DFT results

orthorhombic Ga2AlN3 (Cmc21, no. 36), +3.6% uniaxial deformation along [010], cell otherwise fixed | WC | energy relative to the unstrained cell: 14.94 meV/atom | uniaxial stress, positive in tension: 11.59 GPa
monoclinic Ni8GeSi3 (Pm, no. 6) | PET-OMAD-S (machine-learned potential) | volume: 10.8 Å³/atom
hcp gold (P63/mmc, no. 194), biaxial ε∥ = +1.6%, (11-20) plane | DFT-LDA | computed band gap: 0.00 eV; vs measured: unstrained Au (Fm-3m): band gap = 0 eV (a metal, no gap)
tetragonal InAg (P4/mmm, no. 123) | DFT-LDA | density of states within about 0.2 eV of the Fermi level: 0.335 states/eV per atom | mean Fermi velocity: 11.69 10⁵ m/s
zinc-blende aluminum phosphide (F-43m, no. 216), in the unit cell of GaP | DFT (PBEsol) (remark: without LO-TO splitting) | top optical phonon: 444 cm-1; vs measured: unstrained AlP (F-43m): zone-centre TO phonon = 13.2 THz
BaSrHf2O6 (P4/mmm), +1.6% biaxial strain in the (001) plane | vdW-DF-cx | energy relative to the unstrained cell: 8.704 meV/atom | mean in-plane stress, positive in tension: 5.857 GPa
L10 AuCu (P4/mmm), +1% biaxial strain in the (001) plane, other dimensions held | r2SCAN meta-GGA (remark: doubtful) | mean Fermi velocity: 9.841 10⁵ m/s | energy relative to the unstrained cell: 3.184 meV/atom
tetragonal Ni4TmAs2 (P42/mnm, no. 136) | DFT (PBE) | energy of formation: -0.62 eV/atom
trigonal Ta2Co2Mn2O9 (P-3c1, no. 165) | PBE+U | lattice constant a: 5.275 Å | lattice constant c: 14.54 Å
tetragonal PbSiGe2 (P-4m2, no. 115), biaxial ε∥ = -1%, (001) plane | DFT (PBEsol) | volume: 25.6 Å³/atom
Sr2MnB6O12 (R-3) | r2SCAN meta-GGA | net moment: 0.24 μB/atom
Ti3VS5Se3 (P3m1), on the lattice of Mo3VS5Se3 | PBE+D3(BJ) | mean distance to the nearest neighbour: 2.409 Å | mean distance from the Ti site to its 6 nearest neighbours: 2.438 Å
monoclinic PtTaS4 (P2/m, no. 10), in the unit cell of TaPtSe4 | PBE+D3(BJ) | mean distance to the nearest neighbour: 2.453 Å | mean distance from the S site to its 3 nearest neighbours: 2.473 Å
WReO6, sheet, +1.2% biaxial strain in its plane | r2SCAN meta-GGA (remark: doubtful) | work function: 5.68 eV
rutile magnesium fluoride, biaxial ε∥ = +2%, (001) plane | SevenNet-0 (machine-learned potential) | volume: 11.6 Å³/atom; vs measured: unstrained MgF2 (P42/mnm): volume = 10.73 Å³/atom (diffraction)
tetragonal B3PSb2 (I-4m2, no. 119) | DFT (PBEsol) | volume: 15.5 Å³/atom